Computed values

[RS-DDH] ordered Sr₀.₈Ca₀.₂Te in I4/mmm, No. 139: calculated lowest direct bandgap = 2.827 eV
[r2SCAN] YAgSeS in P3m1, No. 156, under biaxial strain of +1% in the (0001) plane, other dimensions fixed: calculated lowest direct bandgap = 2.159 eV
[HSE06+D3(BJ)] TiZr₂S₃Se₃ in P3m1, No. 156, using the HfZr₂S₃Se₃ cell parameters: calculated lowest direct bandgap = 0.924 eV
[rVV10] rhombohedral Bi₂Te₃, -3.6% [11̄00] uniaxial strain, lateral dimensions fixed: calculated lowest direct bandgap = 0.190 eV; vs expt.: unstrained Bi2Te3 (R-3m): smallest direct gap = 0.18 eV
[r2SCAN+D3(BJ)] BaRaCaWO₆ in F4̄3m, No. 216: calculated lowest direct bandgap = 3.320 eV
[HSE06] ordered GeS₀.₂Se₀.₄Te₀.₄ in R3m, No. 160, +2% biaxial strain parallel to (0001): calculated lowest direct bandgap = 0.887 eV, E_strained − E_unstrained = 5.849 meV atom⁻¹, average in-plane stress (tensile positive) = 1.905 GPa
[N12-SX] SrCaAuP in F-43m: calculated lowest direct bandgap = 0.956 eV
[HSEsol] ordered Hg₀.₅Zn₀.₅Se₀.₇₅Te₀.₂₅ in Cm, No. 8, using the Cd₂Zn₂Se₃Te cell parameters: calculated lowest direct bandgap = 0.699 eV
[evGW0@PBEsol] PbCdSTe in R3m, No. 160: calculated lowest direct bandgap = 1.897 eV
[GLLB-SC] BaSnS₃ in C2/m, No. 12: calculated lowest direct bandgap = 1.914 eV
[HSE06] rock-salt CdS in Fm3̄m, No. 225, +4.5% [001] uniaxial strain, lateral dimensions fixed: calculated lowest direct bandgap = 2.328 eV, E_strained − E_unstrained = 14.04 meV atom⁻¹, uniaxial tensile stress (negative in compression) = 4.476 GPa; vs expt.: unstrained CdS (P63mc): band gap = 2.4 eV (bulk)
[BEEF-vdW] BaMo₂O₄ in Imma, No. 74: calculated lowest direct bandgap = 0.835 eV
[HSE06] MgCdSSe in R3m, -2.25% biaxial strain in the (0001) plane: calculated lowest direct bandgap = 2.252 eV, E_strained − E_unstrained = 8.428 meV atom⁻¹, average in-plane stress (tensile positive) = -2.250 GPa
[HISS] NaMgAs in P-6m2: calculated lowest direct bandgap = 1.516 eV
[HSE06] NaSrCaInBr₆ in R3, No. 146, using the NaCaCdInBr₆ cell parameters: calculated lowest direct bandgap = 3.942 eV
[vdW-DF3-opt1] ordered Mg₀.₅Zn₀.₅RbF₃ in Fm3̄m, No. 225: calculated lowest direct bandgap = 5.642 eV
[GLLB-SC] Pb₂CdS₂Se in P3̄m1, No. 164: calculated lowest direct bandgap = 1.480 eV
[PBEsol] ordered CuAl₀.₅In₀.₅Se₂ in I4̄, No. 82: calculated lowest direct bandgap = 0.261 eV
[GW (G₀W₀@HSE06)] LiLaSe₂ in P3̄m1, No. 164: calculated lowest direct bandgap = 3.271 eV
[mBEEF] Ca₂NbN₃ in C2/c, No. 15: calculated lowest direct bandgap = 2.021 eV
[ωB97X] Pb4SSe2Te in P4/mmm: calculated lowest direct bandgap = 4.227 eV
[PBEsol] YIn₂AlN₄ in Pm, No. 6, using the YGa₂AlN₄ cell parameters: calculated lowest direct bandgap = 1.398 eV
[LDA] PtSe₂ in Fd3̄m, No. 227: calculated lowest direct bandgap = 0.824 eV
[HSE06] SrC₂-II in C2/c, No. 15: calculated lowest direct bandgap = 3.737 eV
[evGW0@PBEsol] ordered MgSe₀.₅Te₀.₅ in I4̄2d, No. 122, -0.75% biaxial strain parallel to (100): calculated lowest direct bandgap = 3.633 eV
[LDA] ordered Ga₀.₂₅Al₀.₇₅As in P3m1, No. 156: calculated lowest direct bandgap = 1.119 eV; vs expt.: Ga0.25Al0.75As (alloy, F-43m): smallest direct gap = 2.42 eV (300 K, Schottky barrier photoresponse)
[B3PW91] Ba₂SrPbPt₂O₆ in Cm, No. 8, +1.6% biaxial strain parallel to (010): calculated lowest direct bandgap = 2.525 eV
[HSE06] KCu3Se2 in P-3m1, on the lattice of RbCu3Se2: calculated lowest direct bandgap = 2.829 eV
[LDA] ordered In₀.₆Ga₀.₄N in Imm2, No. 44 (remark: doubtful: the gap is so narrow that the bands may be crossed or inverted): calculated lowest direct bandgap = 0.134 eV
[optB88-vdW] rutile SnO₂, +1% biaxial strain parallel to (100): calculated lowest direct bandgap = 0.626 eV; vs expt.: unstrained SnO2 (P42/mnm): band gap = 3.6 eV (300 K, optical)
[HSE06] ordered Mg₀.₅Zn₀.₅Te in R3m, No. 160: calculated lowest direct bandgap = 2.260 eV
[HSE06+D3(BJ)] Sb4Se4BrCl3 in P3m1, -2.4% uniaxial strain along [1-100]: calculated lowest direct bandgap = 1.482 eV